Compound & Space group & expt. & Functional & Computed minimum direct band gap [eV] \\
\hline
β-lead monoxide & Pbcm, #57 & PbO (P4/nmm): smallest direct gap = 2.84 eV (300 K, optical absorption) & PBE0@PBE & 3.995 \\